Calculations on K2In2Al3F13 (C2/m) with HSE06 yield a calculated band gap of 2.3 eV.

Calculations on Tl2HfS3 (P21/m) with HSE06 yield a calculated band gap of 1.5 eV.

With HSE06, we obtain for SrCa2PN (Cc) a calculated band gap of 1.9 eV.

With r²SCAN, we obtain for K2ScReO6 (P4mm) a calculated band gap of 1.4 eV.

With DD-r2SCANH with spin-orbit coupling, we obtain for CsAgF6 (R-3) a calculated band gap of 5.9 eV.

Experimentally, TaSe3 (P21/m) has a band gap of 0 eV (a metal, no gap). With r2SCAN+rVV10, we obtain for TaSe3 (P21/m) a calculated band gap of 0.0 eV.

With r²SCAN, we obtain for ScTaP2 (P63/mmc) a calculated band gap of 0.0 eV.

Experimentally, Li4WO5 (P-1) has an optical gap of 4.12 eV (powder, absorption onset in UV-Vis diffuse reflectance). Calculations on Li4WO5 (I4) with DD-r2SCANH with spin-orbit coupling yield a calculated band gap of 5.8 eV.

With r2SCAN+rVV10, we obtain for TaTeSe (P3m1) a calculated band gap of 0.0 eV.

Calculations on CsSnBiAs2 (P3m1) with HSE06 yield a calculated band gap of 0.6 eV.

With HSE06, we obtain for UO2Br2 (I4/mmm) a calculated band gap of 2.2 eV.

With r2SCAN+D4, we obtain for CNCl (Pmmn) a calculated band gap of 6.2 eV.

With HSE06, we obtain for Ba2PbO3 (P2) a calculated band gap of 2.8 eV.

Calculations on Rb2CuAlSb2 (Pmmn) with r2SCAN+rVV10 yield a calculated band gap of 0.2 eV.

With HSE06, we obtain for kieserite-type MgSeO4·H2O (C2/c) a calculated band gap of 5.9 eV.

With HSE06, we obtain for TlIClF (P21/m) a calculated band gap of 3.2 eV.

With HSE06, we obtain for CsBOF2 (Cmc21) a calculated band gap of 7.0 eV.

With r2SCAN+rVV10, we obtain for MgIrSb (P63/mmc) a calculated band gap of 0.0 eV.

Calculations on BaCu2O2 (Fmmm) with HSE06 yield a calculated band gap of 1.8 eV.

Calculations on MoO2F2 (Fmm2) with r2SCAN+rVV10 yield a calculated band gap of 3.4 eV.

With HSE06, we obtain for Ca2HfP2Br2 (R-3m) a calculated band gap of 0.5 eV.

With HSE06, we obtain for Sr5Hg7Ti12O36 (P-1) a calculated band gap of 3.3 eV.

In experiments on LiF (Fm-3m), the band gap is 13.6 eV (direct). Calculations on LiF (R3m) with HSE06 yield a calculated band gap of 10.0 eV.

Calculations on Ca2NBr (R-3m) with HSE06 yield a calculated band gap of 3.5 eV.